rhodium(III) oxide (Rh2O3) (space group #167), (0001) face, 9.2 Å thick film by HSE06@PBE => calculated band gap 1.7 eV; vs measured: bulk Rh2O3 (I, R-3c): band gap = 1.4 eV
lead sulfide (PbS), sheet by HSE06@PBE (remark: doubtful: the step to a band edge, which was taken from another method's bands, may not hold here) => calculated band gap 2.4 eV
Fe2Mg9Ca (space group #191) by GGA-PBEsol => calculated band gap 0.0 eV
chalcopyrite-type copper indium telluride(110) surface, 8.7 Å thick film by HSE => calculated band gap 1.6 eV; vs measured: bulk CuInTe2 (I-42d): band gap = 0.95 eV
hcp terbium (space group #194) by GGA-PBEsol => calculated band gap 0.0 eV; vs measured: band gap = 0 eV (a metal, no gap)
CdI2-type hafnium diselenide, sheet, 1 layer thick by DFT-LDA => calculated band gap 0.3 eV; vs measured: HfSe2 (P-3m1): band gap = 1.13 eV (n-type)
VHfSi4 (space group #6) by GGA-PBEsol => calculated band gap 0.0 eV
Y2O3 (space group R-3c) by r²SCAN => calculated band gap 5.1 eV; vs measured: Y2O3 (Ia-3): band gap = 5.6 eV (approximate)
3R-molybdenum disulfide, sheet, 1 layer thick by non-SCC DFTB+LJ (tight binding) => calculated band gap 2.1 eV
alpha-bismuth(10-11) surface, 7.6 Å thick film by GGA-PBE => calculated band gap 0.0 eV; vs measured: bulk Bi (R-3m): smallest direct gap = 0.01 eV (0 K, L-point gap of a semimetal, indirect band overlap)
1T-tin disulfide, sheet, 2 layers thick by LDA (VWN) => calculated band gap 1.3 eV; vs measured: SnS2 (P-3m1): band gap = 2.27 eV (monolayer)
SrLiNaGeS4 (space group #82) by GW (G0W0 from PBE) => calculated band gap 4.1 eV